DFT results

With PW91, we obtain for half-Heusler ScNiBi [F4̄3m, #216] a bulk modulus B_0 of 91 GPa.
Calculations on FeZnS₃O₈ [C2, #5] with PBE+U yield a cell volume per atom of 15.7 Å³/atom.
With WC, we obtain for a sheet of WMoSe4 (+2.25% uniaxial strain in its plane, at right angles to a shortest lattice vector, other dimensions held) an electron affinity χ of 3.95 eV.
Experiment gives MoS1.5Se0.5 (alloy, P63/mmc) an optical gap of 1.79 eV (1 layer, photoluminescence). With rev-vdW-DF2, we obtain for ordered MoS₁.₅Se₀.₅ [P2₁/m, #11] a theoretical bandgap of 0.77 eV.